1. In3PAs2 [C2221]: LDA heat of formation -0.22 eV atom⁻¹
2. AgCuAl4 [P4/mmm]: GGA-PBE heat of formation 0.07 eV atom⁻¹
3. Sc2GaAlO6 [R3]: GGA-PBE (remark: doubtful: it includes the strain energy of another functional's geometry) heat of formation -2.99 eV atom⁻¹
4. AuAg2Sb [P-6m2]: GGA-PBEsol heat of formation 0.12 eV atom⁻¹
5. YTaO4 [P-4m2]: GGA-PBE heat of formation -3.06 eV atom⁻¹; vs measured: YTaO4 (M' monoclinic, P2/c): formation enthalpy -2067 kJ/mol (powder, 298 K, oxide melt solution calorimetry with literature oxide enthalpies)
6. Zr3Nb3Ga2 [Pmm2]: PET-MAD-S 1.6 (machine-learned potential) heat of formation -0.26 eV atom⁻¹
7. RuCoSi2 [P21]: SevenNet-l3i5 (machine-learned potential) heat of formation -0.59 eV atom⁻¹
8. FePt2Ni9 [P4/mmm]: GGA-PBEsol (remark: doubtful: it includes the strain energy of another functional's geometry) heat of formation -0.04 eV atom⁻¹
9. HfTi [Pm-3m]: TPSS (remark: doubtful: it includes the strain energy of another functional's geometry) heat of formation 0.14 eV atom⁻¹
10. RuIr [R-3m]: MACE-MPA-0 (machine-learned potential) heat of formation 0.00 eV atom⁻¹
11. RhCu [P-6m2]: SevenNet-l3i5 (machine-learned potential) heat of formation 0.06 eV atom⁻¹
12. In2GaAs3 [P3m1]: GGA-PBEsol (remark: doubtful: it includes the strain energy of another functional's geometry) heat of formation -0.20 eV atom⁻¹
13. ordered In0.625Ga0.375S [C2]: AM05 heat of formation -0.46 eV atom⁻¹
14. AlV [P-6m2]: GGA-PBEsol heat of formation -0.15 eV atom⁻¹
15. SrCaHfNbO6 [F-43m]: revTPSS (remark: doubtful: it includes the strain energy of another functional's geometry) heat of formation -3.04 eV atom⁻¹
16. ScAlO3 [R32]: GGA-PBEsol heat of formation -3.32 eV atom⁻¹
17. Zn2InGaO5 [P63/mmc]: RPBE (remark: doubtful: it includes the strain energy of another functional's geometry) heat of formation -1.45 eV atom⁻¹
18. ordered NbS0.5Se0.5Te [P3m1]: rev-vdW-DF2 heat of formation -0.71 eV atom⁻¹
19. TiNb2MoCo8 [P-4m2]: GGA-PBE heat of formation -0.15 eV atom⁻¹
20. Ga7P2As5 [R3m]: r²SCAN heat of formation -0.47 eV atom⁻¹
21. Pb6SSe5 [C2/m]: PET-OMat-S (machine-learned potential) heat of formation -0.56 eV atom⁻¹
22. Si6GeSn5 [Cm]: SCAN heat of formation 0.25 eV atom⁻¹
23. Cd3AsP [Cmme]: GGA-PBE heat of formation 0.10 eV atom⁻¹
24. ordered NaCuSe0.5Te0.5 [P4mm]: r²SCAN heat of formation -0.65 eV atom⁻¹
25. Ga2Al3As5 [R3m]: SevenNet-0 (machine-learned potential) heat of formation -0.44 eV atom⁻¹
26. YCrGe3 [P63/mmc], spins ferromagnetic: optB88-vdW (remark: doubtful: it includes the strain energy of another functional's geometry) heat of formation -0.34 eV atom⁻¹
27. AgIn3 [Cmmm]: TPSS (remark: doubtful: it includes the strain energy of another functional's geometry) heat of formation 0.05 eV atom⁻¹
28. ZrCo3B2 [P6/mmm]: MACE-MPA-0 (machine-learned potential) heat of formation -0.57 eV atom⁻¹
29. Sc2O2Se [I-4m2]: r²SCAN (remark: doubtful: it includes the strain energy of another functional's geometry) heat of formation -3.06 eV atom⁻¹
30. Sr2GaTaN4 [P4mm]: vdW-DF-C09 (remark: doubtful: it includes the strain energy of another functional's geometry) heat of formation -1.28 eV atom⁻¹
31. HfTaNbC3 [P3m1]: vdW-DF (remark: doubtful: it includes the strain energy of another functional's geometry) heat of formation -0.85 eV atom⁻¹
32. Mo4AlSe8 [F-43m]: PET-OMat-S (machine-learned potential) heat of formation -0.65 eV atom⁻¹